Simulation summary

Within PET-OMat-S+D3(BJ) (machine-learned potential), monoclinic gallium aluminum phosphide GaAl2P3 in Cm is found to have a formation energy per atom of -0.52 eV/atom.
orthorhombic ScAlBN3 in Cmcm (with the lattice vectors of GaAlBN3) was studied in r²SCAN+rVV10 (remark: doubtful), where its orientationally averaged effective hole mass (harmonic average) equals 0.946 m_0.
monoclinic zirconium tantalum carbide ZrTa2C3 in P21/m was studied in PET-OMAD-S (machine-learned potential), where its formation energy per atom equals -0.83 eV/atom.
An ultrathin sheet of SnGeSeTe (uniaxially strained by +0.8% along a shortest lattice vector) was studied in rev-vdW-DF2, where its strain energy E_s equals 0.198 meV per atom and its uniaxial membrane stress (negative in compression) equals 0.360 N/m.
Within PBEsol, monoclinic platinum palladium telluride PtPdTe4 in C2/m is found to have a mean atomic volume of 24.1 A^3/atom.
tetragonal tungsten molybdenum oxide W3MoO12 in I4mm (biaxial ε_∥ = -3%, (001) plane) was studied in PET-OMAD-S (machine-learned potential), where its mean atomic volume equals 13.6 A^3/atom.
trigonal Mo3ReS4Se4 in P3m1 was studied in PBE+D3(BJ), where its mean atomic volume equals 18.5 A^3/atom.
orthorhombic intermetallic FePt2Pd in Pmmm was studied in r2SCAN, where its electronic density of states near the Fermi level (within about 0.2 eV) equals 0.633 states/eV per atom, its average v_F equals 4.885 10⁵ m/s, its spin polarisation near the Fermi level equals -32.22 % and its largest atomic spin magnetic moment equals 3.517 μB.
Within optB88-vdW, tetragonal strontium zinc germanide SrZn2Ge2 in I4/mmm is found to have an electronic density of states near the Fermi level (within about 0.2 eV) of 0.248 states/eV per atom.
Within EAM (force field), PdFe in R-3m (remark: without LO-TO splitting) is found to have a maximum zone-center phonon frequency (no LO-TO splitting) of 245 1/cm.
Within PBE, trigonal vanadium niobium nitride VNb2N3 in P-3m1 is found to have a mean atomic volume of 10.1 A^3/atom.
An ultrathin sheet of CuCdAsBr was studied in r²SCAN+D3(BJ), where its calculated band gap equals 0.00 eV.
Within PBEsol, hexagonal intermetallic AgAl4 in P-6m2 (biaxial ε_∥ = -1%, (11-20) plane) is found to have a lattice constant a of 2.871 angstrom, a c-axis length of 22.46 angstrom, a calculated density of 4.425 g cm⁻³, a mean NN distance of 2.784 angstrom, a shortest Ag nearest-neighbour distance of 2.755 angstrom and a maximum first-shell Ag–neighbour separation r_max of 2.914 angstrom.
Within LDA, rhombohedral WSiC2 in R3m is found to have an electronic density of states near the Fermi level (within about 0.2 eV) of 0.391 states/eV per atom and an average v_F of 3.427 10⁵ m/s.
A sheet of InGaSSe was studied in PBEsol, where its lattice constant a equals 3.788 angstrom, its mean NN distance equals 2.490 angstrom and its out-of-plane distance between the outermost atoms equals 4.989 angstrom.
Within Stillinger-Weber (force field), an ultrathin sheet of tungsten selenide WSe2 (isotropic in-plane strain of +0.5%) is found to have a strain energy E_s of 0.747 meV per atom and an average in-plane stress σ_2D (+ tensile, − compressive) of 0.761 N/m.
orthorhombic intermetallic W6Mo in Fmmm (biaxial ε_∥ = +1%, (010) plane) was studied in PET-OMat-S (machine-learned potential), where its strain energy E_s equals 4.862 meV per atom and its average in-plane stress (tensile positive) equals 4.740 GPa.
Within MACE-MPA-0 (machine-learned potential), cubic intermetallic AuPdPtSn in F-43m is found to have a formation energy per atom of -0.22 eV/atom.
Within PBEsol, Sn2GeSiO8 in I-4 (remark: doubtful) is found to have an orientationally averaged effective hole mass (harmonic average) of 8.770 m_0.
Within PBEsol, orthorhombic Ga4PAs3 in Pmm2 is found to have a mean atomic volume of 22.0 A^3/atom.
Ga2B3N4As in R3m (+2.4% biaxial strain in the (0001) plane, other dimensions held) was studied in PBE+D3(BJ), where its mean NN distance equals 1.717 angstrom, its shortest Ga nearest-neighbour distance equals 1.845 angstrom and its maximum first-shell Ga–neighbour separation r_max equals 2.005 angstrom.
Within MACE-MPA-0 (machine-learned potential), tetragonal lanthanum titanium aluminum oxide LaTiAl2O6 in P4/nbm is found to have a formation energy per atom of -3.04 eV/atom.
Within PET-OMAD-S+D3(BJ) (machine-learned potential), rhombohedral scandium aluminum oxide ScAlO3 in R32 is found to have a mean atomic volume of 9.9 A^3/atom. In the lab, ScAlO3 (Pnma) shows a volume of 9.30 Å³/atom (293 K, diffraction).
Within Tersoff (force field), wurtzite BeO in P63mc (+1.5% [0001] uniaxial strain) is found to have a mean atomic volume of 7.5 A^3/atom. As measured, unstrained BeO (P63mc) has a volume of 6.90 Å³/atom (diffraction).
monoclinic CdZn3SeSTe2 in Cm was studied in LDA, where its calculated band gap equals 0.80 eV.
Within PBEsol, monoclinic HfGe3O8 in Cm (remark: doubtful) is found to have a mean NN distance of 1.846 angstrom and a lattice constant a of 12.16 angstrom.
rock-salt NaBr in Fm-3m (+3% uniaxial strain along [001]) was studied in PBE, where its mean atomic volume equals 27.8 A^3/atom. Experimentally, unstrained NaBr (Fm-3m) has a volume of 26.64 Å³/atom (diffraction).
Within GW (G0W0@PBEsol), zinc-blende AlP is found to have a calculated smallest direct gap of 3.982 eV. In experiments on AlP (F-43m), the smallest direct gap is 3.62 eV.
monoclinic tungsten vanadium silicide W3VSi8 in P2/m was studied in PET-OMAD-S (machine-learned potential), where its mean atomic volume equals 13.2 A^3/atom.
Within PBEsol, orthorhombic iron cobalt lead carbide Fe3Co3Pb2C2 in Pmmm (biaxial ε_∥ = +0.5%, (100) plane) is found to have a maximum first-shell Fe–neighbour separation r_max of 1.946 angstrom and an ε_⊥ (normal to the (100) plane) of -0.323 %.
Si3Ge5 in Cm (+1.5% biaxial strain in the (001) plane) was studied in LDA, where its mean atomic volume equals 21.3 A^3/atom.
Within PBE+D3, wurtzite GaN in P63mc is found to have a formation energy per atom of -0.67 eV/atom. As measured, GaN (P63mc) has a formation enthalpy of -160 kJ/mol, or -0.85 eV/atom.